Computed values

Y2O3 in P-3m1, on the lattice of La2O3 / PBE / calculated band gap: 3.4 eV; vs expt.: unstrained Y2O3 (bixbyite, Ia-3): band gap 5.5 eV
ScAlO3 in R32, +1.5% biaxial strain in the (10-10) plane / HSE06 (remark: doubtful: the step to a band edge, which was taken from another method's bands, may not hold here) / calculated band gap: 6.3 eV
WS2 in P63/mmc / HSE06 / calculated band gap: 1.4 eV; vs expt.: band gap 1.4 eV (indirect, bulk)
PdPtNi2O4 in C2/m, +1.2% biaxial strain in the (100) plane / PBE / calculated band gap: 0.0 eV
WMoS2Se2 in P-6m2, +1% uniaxial strain along [1-100] / LDA / calculated band gap: 0.7 eV; vs expt.: WMoS2Se2 (alloy, P63/mmc): optical gap 1.74 eV (nanostructure, UV-Vis absorbance)
W2Si3C5 in R3m, +2% uniaxial strain along [0001], other dimensions held / PBE / calculated band gap: 0.0 eV
Fe6PtNi in P4/mmm, +2% biaxial strain in the (001) plane / WC / calculated band gap: 0.0 eV
ordered Zr0.25Ti0.75O2 in Cm, +1.5% shear strain between [001] and [010] / vdW-DF-C09 (remark: doubtful: the cells may differ in a second way, such as a distortion that only some of them made, so their differences needn't come from the stated change) / calculated band gap: 2.3 eV